Calculated properties

Zr3Ti2S10 [C2/m, no. 12]; MACE-MPA-0+D3(BJ) (machine-learned potential); lowest optical phonon frequency at Γ (imaginary shown as negative): 42.60 1/cm
hexagonal GeSb4Te7 [P-3m1, no. 164], Pd_Ge center, substitution level 1/4; r²SCAN+rVV10; substitution energy E_sub: -0.1 eV
CdZn4Se3Te2 [Imm2, no. 44]; PET-OMat-S (machine-learned potential); bulk modulus: 47 GPa
SbAs3N4O4 [P1, no. 1]; r²SCAN (remark: doubtful); reciprocal of the direction-averaged inverse hole effective mass: 2.227 mₑ
ferroelectric LiNbO3 [R3c]; HSE06; theoretical widest gap in the density of states around E_F: 5.033 eV; theoretical E_LUMO − E_HOMO: 5.033 eV; vs lab value: band gap = 3.76 eV (powder, diffuse reflectance)
CdHg2S3 [Imm2], (100) surface, 8.3 Å film; PBEsol; theoretical direct gap E_g,dir: 0.976 eV
LiNiH3 [R-3m]; HSEsol; DOS near E_F (about ±0.4 eV): 0.112 states/eV per atom
Cd2GaNO2 [Cmc2_1, no. 36]; HSE06; theoretical electronic band gap: 1.4 eV
Pd4AuIn3 [P4/mmm, no. 123], neutral In_Pd center (site 2 of 2), 32-atom cell, μ_i = μ_i(pure element); PET-MAD-S 1.6 (machine-learned potential); formation energy E_f: 1.3 eV
GaAlAs2 [P-3m1], (11-20) surface, 5.6 Å film; SCAN+rVV10; theoretical electronic band gap: 0.0 eV
SrCu7O12 [Im-3, no. 204], neutral V_Cu center (4-fold site), cell size N_atoms = 40; vdW-DF3-opt1; DOS near E_F (about ±0.4 eV): 0.671 states/eV per atom
Cu2ZnSiSSe3 [P1, no. 1], neutral V_Cu center, cell size N_atoms = 40; HSE06; theoretical widest gap in the density of states around E_F: 1.884 eV; theoretical E_LUMO − E_HOMO: 0.000 eV